Simulation summary

At the DFT-r2SCAN level, Cu2 Ge1 S2 Te1 (space group Imm2, orthorhombic) shows an electron effective mass of 0.26 m_e. At the SCAN level, L12 NiPt3 (space group Pm-3m) (remark: doubtful) shows a net magnetic moment μ of 0.4 μ_B/atom. At the DFT-HSE06 level, the Ta-V-Pt-Al compound TaVPt2Al2 (space group P-4m2, tetragonal) shows a calculated electronic band gap of 0.5 eV. At the PBEsol+D3(BJ) level, Ga4P3As (space group P3m1) (+1% biaxial strain in the (11-20) plane) shows a strain energy of 2.318 meV per atom and a direction-averaged in-plane stress σip (positive for tension) of 1.788 GPa. According to GLLB-SC, C6N4 (TCNE) (space group P21/c, monoclinic) (under 0.5 GPa) has a calculated electronic band gap of 3.2 eV. At the DFT-r2SCAN level, Mg4 S4 Sn1 Te1 (space group R3m, rhombohedral) (fixed Cd4SnS4Te cell) shows a calculated electronic band gap of 1.2 eV. According to HLE16, Li2ZnSi (space group F-43m) has a calculated direct band gap of 1.883 eV. According to PBEsol+DMFT, the Fe-Pb compound Fe5Pb (space group P-3m1, trigonal) has a maximum long-time d-shell magnetic moment in the paramagnetic phase of 2.386 μB and a largest unscreened (instantaneous) d-shell local moment of 2.653 μB. According to SOGGA, Li2TaNbO6 (space group Imm2) has a calculated electronic band gap of 2.6 eV. According to r2SCAN+D3(BJ), Pt3 S2 Se3 Te1 (space group Cm, monoclinic) (-3% uniaxial strain parallel to [010]) has a cell length a of 12.54 angstrom, a b-axis lattice constant of 3.609 angstrom, a c-axis length of 8.562 angstrom, a mass per unit volume of 8.818 g/cm^3, an avg. NN distance rNN of 2.467 angstrom and a smallest first-neighbour distance of sulfur of 2.390 angstrom. According to DFT (LDA), MgO (space group F-43m) has a volume per atom of 12 A^3/atom. Experimentally, MgO (Fm-3m) has a volume of 9.33 Å³/atom (298 K, diffraction). At the DFT-PBEsol level, Ca2 Co3 Fe1 P2 Si2 (space group C2, monoclinic) (ε_biax = +2.4% in the (001) plane) shows a density of electronic states g(E) within roughly 0.2 eV on either side of the Fermi level of 0.511 states/eV per atom, a strain energy of 12.95 meV per atom and a direction-averaged in-plane stress σip (positive for tension) of 5.700 GPa.